Simulation summary

Au3Mg2Ni (R-3m) by DFT-PBEsol (remark: without LO-TO splitting) → top zone-centre optical mode 282 cm⁻¹
Pb3S4Sn (C2/m) by DFT-PBEsol (remark: without LO-TO splitting) → top zone-centre optical mode 232 cm⁻¹
Br2CsRb (R-3m) by DFT-PBEsol (remark: without LO-TO splitting) → top zone-centre optical mode 85 cm⁻¹
β-GaSe (P63/mmc), +2% biaxial strain in the (10-10) plane by PET-OMat-S+D3(BJ) (machine-learned potential) (remark: without LO-TO splitting) → top zone-centre optical mode 295 cm⁻¹; vs experimental value: unstrained GaSe (hexagonal layered (beta), P63/mmc): highest zone-centre phonon = 306.4 cm⁻¹ (single crystal, Raman scattering)
Ga2Hg2Se3Te (R3m) by r2SCAN+D3(BJ) (remark: without LO-TO splitting) → top zone-centre optical mode 266 cm⁻¹
Cd3MgS4 (R3m), -3% biaxial strain in the (10-10) plane by DFT-r2SCAN (remark: without LO-TO splitting) → top zone-centre optical mode 380 cm⁻¹
CoSi2Zr2 (Immm) by DFT-r2SCAN (remark: without LO-TO splitting) → top zone-centre optical mode 416 cm⁻¹
GaInO4Zn (R3m), at 10 GPa by DFT-PBEsol (remark: without LO-TO splitting) → top zone-centre optical mode 677 cm⁻¹
AgPdZr4 (Cmmm) by DFT-HSE06 (remark: without LO-TO splitting) → top zone-centre optical mode 228 cm⁻¹
LuSbS (I4/mmm) by DFT-PBEsol (remark: without LO-TO splitting) → top zone-centre optical mode 281 cm⁻¹
NTiZr2 (Immm), on the lattice of HfZr2N by DFT-r2SCAN (remark: without LO-TO splitting) → top zone-centre optical mode 540 cm⁻¹
AsCl2F (Cm), at 6 GPa by HSE06+D3(BJ) (remark: without LO-TO splitting) → top zone-centre optical mode 559 cm⁻¹
Au5Sn (R32), at 15 GPa by PET-OMAD-S (machine-learned potential) (remark: without LO-TO splitting) → top zone-centre optical mode 171 cm⁻¹
Al2MgPt9 (P-3m1) by DFT-PBEsol (remark: without LO-TO splitting) → top zone-centre optical mode 294 cm⁻¹
AgFr2I6Mo (Fm-3m) by DFT-HSE06 (remark: without LO-TO splitting) → top zone-centre optical mode 173 cm⁻¹
Ag4ScY (C2/m), +1.5% biaxial strain in the (010) plane, other dimensions held by SevenNet-0 (machine-learned potential) (remark: without LO-TO splitting) → top zone-centre optical mode 193 cm⁻¹
GaPd2Pt (P4/mmm) by DFT-HSE06 (remark: without LO-TO splitting) → top zone-centre optical mode 220 cm⁻¹
CaLaNi2Si4 (Amm2), +1% biaxial strain in the (100) plane by DFT-r2SCAN (remark: without LO-TO splitting) → top zone-centre optical mode 384 cm⁻¹
Hf2SSe3 (C2/m) by r2SCAN+D3(BJ) (remark: without LO-TO splitting) → top zone-centre optical mode 298 cm⁻¹
A15 PtV3, -0.75% uniaxial strain along [110] by MEAM (force field) (remark: without LO-TO splitting) → top zone-centre optical mode 270 cm⁻¹
In3OsSc2 (P4/mmm) by DFT-HSE06 (remark: without LO-TO splitting) → top zone-centre optical mode 308 cm⁻¹
AsS3Zn (C2/m), +1.5% biaxial strain in the (001) plane by PET-MAD-S 1.6+D3(BJ) (machine-learned potential) (remark: without LO-TO splitting) → top zone-centre optical mode 414 cm⁻¹
Ba4PSb3Zn2 (Cm) by DFT-r2SCAN (remark: without LO-TO splitting) → top zone-centre optical mode 239 cm⁻¹
HgSeTeZn (P3m1), +1.5% biaxial strain in the (001) plane by PET-OMAD-S (machine-learned potential) (remark: without LO-TO splitting) → top zone-centre optical mode 210 cm⁻¹
GaBAs2 (P-4m2), at 9 GPa by DFT-r2SCAN (remark: without LO-TO splitting) → top zone-centre optical mode 660 cm⁻¹
Li2Nb2Se3S (P3m1), -3% uniaxial strain along [11-20] by DFT-HSE06 (remark: without LO-TO splitting) → top zone-centre optical mode 430 cm⁻¹
BaBi2O2Se3Sr (Cm) by MACE-MPA-0 (machine-learned potential) (remark: without LO-TO splitting) → top zone-centre optical mode 545 cm⁻¹
WMoIrCu (Pmmm) by SevenNet-l3i5 (machine-learned potential) (remark: without LO-TO splitting) → top zone-centre optical mode 198 cm⁻¹
Pd3S3Se2Te (P3m1), on the lattice of Pt3TeS3Se2 by r2SCAN+D3(BJ) (remark: without LO-TO splitting) → top zone-centre optical mode 289 cm⁻¹
scheelite LuO4V by SevenNet-l3i5 (machine-learned potential) (remark: without LO-TO splitting) → top zone-centre optical mode 802 cm⁻¹; vs experimental value: highest zone-centre phonon = 830 cm⁻¹ (Raman)
HfLi2Se5Sr2 (C2/m) by DFT-PBEsol (remark: without LO-TO splitting) → top zone-centre optical mode 415 cm⁻¹
Br6CaInNaSr (R3) by HSE03+SOC (remark: without LO-TO splitting) → top zone-centre optical mode 181 cm⁻¹